When the (001) facet of α-PbO2-type TiO₂ (thickness t = 9.8 Å) is calculated with PBEsol, the calculated minimum direct band gap is 2.602 eV. As measured, bulk TiO2 (anatase, I41/amd) has a smallest direct gap of 3.98 eV (experiment quoted from earlier work).

When wolframite-type ScNbO₄ [P2/c] is calculated with HSE06, the calculated minimum direct band gap is 5.204 eV. Measurements on it find an optical gap of 4.8 eV (from a fit with excitons, not a Tauc plot, at room temperature, by diffuse reflectance, on a powder).